## alpha-silver gallium oxide
HSE06 results
lattice constant a: 3.002 Å
lattice constant c: 18.57 Å
density: 7.202 g/cm³
mean distance to the nearest neighbour: 2.025 Å
shortest distance from Ag to its first shell of neighbours: 2.096 Å
longest distance from Ag to its first shell of neighbours: 2.096 Å
measured: a = 2.989, c = 18.523 Å (3-layer polytype, powder XRD)

## In4Ga2Te3Se3 [P3m1], at 8 GPa
TASK results
calculated band gap: 0.92 eV

## intermetallic Ti3Re8Al [P3m1], -3% biaxial strain in the (0001) plane
SOGGA results
remark: doubtful: the average over energy may be far from the value at the Fermi level itself, and can even change the other way
density of states within about 0.4 eV of the Fermi level: 0.785 states/eV per atom

## Mn3Ni2IrSi6 [C2/m]
PBEsol results
formation energy: -0.48 eV/atom

## Cu5AuAg2In6Sn2 [Fmm2]
PET-OMAD-S (machine-learned potential) results
volume: 18.7 Å³/atom

## intermetallic Co2Pd2Ni [I4mm]
PBEsol results
magnetic moment: 0.91 μB/atom

## C6H4ClNO [P21]
M06-HF results
calculated band gap: 9.01 eV

## CoAl2SO8 [Cmmm], -0.8% biaxial strain in the (001) plane
r²SCAN-L results
largest spin moment on one atom: 0.669 μB

## weberite Na2NiCrF7, -1% biaxial strain in the (001) plane
PBEsol results
remark: doubtful
hole mass (harmonic mean over directions): 6.045 m_e

## AgMnF3 (silver manganese fluoride) [Pm-3m]
LDA results
magnetic moment: 0.95 μB/atom

## ScNb2O6 (scandium niobium oxide) [P2_1], +1% uniaxial strain along [100]
r2SCAN results
longest distance from Nb to its first shell of neighbours: 2.083 Å
mean transverse strain: -0.377 %

## Cu2HgZrS2Te2 [C2], -2.25% uniaxial strain along [001]
HSE06 results
lattice constant a: 13.19 Å
lattice constant b: 5.963 Å
lattice constant c: 5.787 Å
density: 5.968 g/cm³
mean distance to the nearest neighbour: 2.454 Å
shortest distance from S to its first shell of neighbours: 2.325 Å

## As2S2Se [R3m], on the lattice of Sb2S2Se
vdW-DF results
electron effective mass: 0.18 m_e

## GeSn8C [R3m]
PBEsol results
density of states within about 0.2 eV of the Fermi level: 0.227 states/eV per atom

## intermetallic Mn3Pt [P-4m2], +4.5% biaxial strain in the (100) plane
PBEsol results
lattice constant c: 3.920 Å
density: 11.34 g/cm³
mean distance to the nearest neighbour: 2.569 Å
shortest distance from Mn to its first shell of neighbours: 2.550 Å
longest distance from Mn to its first shell of neighbours: 2.839 Å
strain normal to the (100) plane: -4.074 %

## Co3B2 [Imma]
PBEsol results
volume: 8.7 Å³/atom

## intermetallic TaCu6Al5 [Cmmm]
PET-MAD-S 1.6 (machine-learned potential) results
volume: 13.4 Å³/atom

## W6TeS3 [Amm2]
SCAN results
remark: doubtful: it includes the strain energy of another functional's geometry
formation energy: 0.14 eV/atom

## Rb2Cu2STe [Amm2], -3% uniaxial strain along [010]
vdW-DF2 results
calculated smallest direct gap: 1.564 eV

## Cd3SnSe2Te2 [R3m]
PET-MAD-S 1.6 (machine-learned potential) results
volume: 26.5 Å³/atom

## Ca2UCdO6 (calcium uranium cadmium oxide) [Fm-3m]
MACE-MPA-0 (machine-learned potential) results
formation energy: -2.63 eV/atom

## CuAgCdSiSe2Te2 [C2]
r²SCAN+D3(BJ) results
calculated band gap: 0.52 eV

## C6F4I2 [P2_1/c], +2% biaxial strain in the (001) plane, other dimensions held
vdW-DF3-opt2 results
calculated band gap: 2.73 eV

## MnFe3Se4 [P-42m]
r2SCAN results
largest spin moment on one atom: 3.839 μB

## copper(II) hexafluorozirconate (CuZrF6) [P-3]
OFR2 results
calculated band gap: 0.00 eV

## TiVO3 (titanium vanadium oxide) [R3c]
LDA results
remark: not the ground state
largest spin moment on one atom: 1.621 μB

## intermetallic CdTa2Mo [P4/mmm]
PBEsol results
shear modulus (Hill average): 77.13 GPa
Young's modulus (Hill average): 202.1 GPa
elastic constant C11: 306.8 GPa
elastic constant C12: 133.0 GPa
elastic constant C13: 143.2 GPa
elastic constant C33: 190.7 GPa

## ordered In0.5Ga0.5S [P3m1]
MACE-MPA-0+D3(BJ) (machine-learned potential) results
volume: 24.2 Å³/atom

## PN2Cl5 [P1]
HSE06+D3 results
remark: doubtful
electron effective mass: 2.82 m_e

## CsCl-type strontium sulfide, at 4.5 GPa
LDA results
electron effective mass: 0.31 m_e

## MoCoNiSi6 [Imm2]
MACE-MPA-0 (machine-learned potential) results
formation energy: -0.27 eV/atom

## LaIn2BiSe4 (lanthanum indium bismuth selenide) [P2/m], -1.2% biaxial strain in the (010) plane
PBEsol results
reflectance at 589 nm: 47.81 %
refractive index at 589 nm: 3.905
extinction coefficient at 589 nm: 2.424
refractive index at 193 nm: 0.929
extinction coefficient at 193 nm: 1.917